First-principles data

r2SCAN+rVV10 predicts that Bi2SeS2 [R-3m] has a volume per atom of 27 Å³/atom.
Measurements on Ca3GeO (Pnma) find a volume of 21.12 Å³/atom (diffraction). DFT (r2SCAN) gives Ca3GeO [Pnma] a volume per atom of 21 Å³/atom.
DFT (r2SCAN) predicts that B6Ir9La2 [No. 191] has a volume per atom of 14 Å³/atom.
When NaNO2 (Imm2) is measured, the volume is 13.83 Å³/atom (diffraction). r2SCAN+U gives NaNO2 [Imm2] (no spin) a volume per atom of 13 Å³/atom.
DFT (r2SCAN) gives Mo2Si6Ti [No. 21] a volume per atom of 14 Å³/atom.
In the lab, AuGd3O6 (P-1) shows a volume of 14.15 Å³/atom (diffraction). DFT (r2SCAN) predicts that AuGd3O6 [No. 2] has a volume per atom of 14 Å³/atom.
DFT (r2SCAN) gives GePtY2 [No. 38] a volume per atom of 23 Å³/atom.
DFT (PBEsol) gives Al7Ni3 [No. 229] a volume per atom of 14 Å³/atom.
hybrid DFT (HSE06) gives FeO5SbSr [No. 15] a volume per atom of 14 Å³/atom.
DFT (r2SCAN) predicts that Al2CuIr [No. 225] has a volume per atom of 13 Å³/atom.
DFT (r2SCAN) gives Y3BiS6 [P21/m] a volume per atom of 22 Å³/atom.
r2SCAN+rVV10 predicts that BeCuGaSe3 [No. 122] has a volume per atom of 20 Å³/atom.